* monoclinic SnGe$_{3}$Si$_{2}$N$_{8}$ (space group #6), +4.5% shear strain between [001] and [010]: PBEsol computed direct band gap 2.179 eV
* orthorhombic SnTeO$_{4}$ (space group #65): PBE average electron effective mass 0.44 m_0
* epsilon-Ti2N (space group P42/mnm), -0.8% biaxial strain in the (001) plane: r2SCAN cell volume per atom 12.2 A^3/atom; vs expt.: unstrained Ti2N (P42/mnm): volume 12.37 Å³/atom (diffraction)
* C15 CaPt2 (space group Fd-3m): CHGNet 0.3.0 (machine-learned potential) (remark: without LO-TO splitting) highest optical phonon frequency at Γ 174 cm^-1
* Eu4Au7Sn9 (space group P-4m2): PBE+U largest single-site spin moment (m$_{max}$) 6.750 μ_B
* monoclinic MgCdZn$_{2}$Si$_{2}$O$_{8}$ (space group #5), -0.5% biaxial strain in the (010) plane: r2SCAN longest Cd–X distance (X = first-shell neighbor) 2.149 Å
* wurtzite ZnSe: PBE mean high-frequency relative permittivity 7.086; vs expt.: ZnSe (F-43m): electronic permittivity 5.7
* monoclinic ordered SnS$_{0.6}$Se$_{1.4}$ (space group #8): r2SCAN+D3(BJ) (remark: doubtful) directionally averaged hole effective mass (harmonic mean) 0.783 m_0